First-principles data

Ag8Al in I4/mmm, -3% biaxial strain in the (110) plane | HSE | calculated band gap: 0.0 eV
tungsten diselenide in R3m, #160, keeping the WS₂ lattice | B1WC | calculated band gap: 1.3 eV [experiment: unstrained WSe2 (phase not stated): band gap 1.2 eV (layer-type structure)]
Ag3Pd in I4/mmm, on the lattice of Ag3Cu | HSE | calculated band gap: 0.0 eV
Sr₂OIBr in Ima2, #46, -1.5% (100) biaxial strain | r²SCANh | calculated band gap: 4.9 eV
antifluorite magnesium silicide, +1% (111) biaxial strain | r²SCAN0 | calculated band gap: 1.3 eV [experiment: unstrained Mg2Si (cubic, Fm-3m): band gap 0.77 eV]
antiperovskite Ce₃InN | HSE | calculated band gap: 0.0 eV
Zr₂N₂Se in P3̄m1, #164 | B3PW91 | calculated band gap: 1.6 eV
ordered PbSi₁.₅Ge₂.₅ in R3m, #160 | HISS+SOC | calculated band gap: 0.0 eV
germanium disulfide in Fdd2, #43, applied [001]–[010] shear of +1.5% | PBE0 | calculated band gap: 4.3 eV [experiment: unstrained GeS2 (phase not stated): band gap 3.4 eV]
SrCaMgPAs in Cmc2₁, #36, under 0.5 GPa pressure | DD-PBE0 | calculated band gap: 1.9 eV
Fr₄ZnAs₂ in R3̄m, #166 | DSH | calculated band gap: 1.3 eV
Hf₃TeSe in Cmcm, #63 | HSE06+D3(BJ) | calculated band gap: 0.0 eV
Rb₂Pt in Fm3̄m, #225 | TPSS | calculated band gap: 1.5 eV
LiScAlBiO₆ in R3, #146 | HSE | calculated band gap: 2.8 eV
LiLuNiSn in F4̄3m, #216 | HISS+SOC | calculated band gap: 0.5 eV
V₂Ti₂CN in Pm, #6 | WC | calculated band gap: 0.0 eV
Pt₇Al in Fm3̄m, #225 | HSE | calculated band gap: 0.0 eV
BaBi₂Se₄ in R3̄m, #166 | DFT-LDA | calculated band gap: 0.4 eV
SiP in P-3m1, +1% biaxial strain in the (0001) plane | r²SCAN+rVV10 | calculated band gap: 0.6 eV [experiment: unstrained SiP (Cmc21): band gap 1.71 eV]
ZnP2 in I4122, on the lattice of CdP2 | r²SCAN | calculated band gap: 0.7 eV [experiment: unstrained ZnP2 (β, monoclinic): band gap 1.6 eV (single crystal, exciton series limit, exciton absorption series)]
BaCaAg2AsP in C2/m | GW (G0W0 from r²SCAN) | calculated band gap: 0.4 eV
Si₂CN₄ in Aea2, #41, +2.4% [100] uniaxial strain | HISS | calculated band gap: 6.5 eV
ordered Bi₂Te₁.₅S₁.₅ in Pmn2₁, #31 | TASK | calculated band gap: 1.4 eV [experiment: Bi2Te1.5S1.5 (alloy, R-3m): band gap 0.2 eV (ARPES at 10-80 K)]
Be4SeO3 in P-43m | HSE | calculated band gap: 2.7 eV
CsRbTe in P4₂/mmc, #131 | HSE | calculated band gap: 2.4 eV
MgCdSTe in Pmm2, #25, -1.5% (001) biaxial strain | revPBE0 | calculated band gap: 2.6 eV
PbPtS₂Se₂ in Imm2, #44 | HLE17 (remark: doubtful: so small a gap may close between the k-points) | calculated band gap: 0.0 eV
L12 NbRu₃, -2.4% (111) biaxial strain | GGA-PBEsol | calculated band gap: 0.0 eV [experiment: unstrained NbRu3 (phase not stated): band gap 0 eV (a metal, no gap)]
LaNiON in Pmmm | HSE03 | calculated band gap: 0.0 eV
ordered W₀.₅Mo₀.₅Pt in P4/mmm, #123 | LDA (VWN) | calculated band gap: 0.0 eV
HfSnO4 in Cmmm, at 2.5 GPa | HSE | calculated band gap: 4.3 eV
Lu₆As₂PSb₃ in C2/m, #12 | HSE12 | calculated band gap: 0.0 eV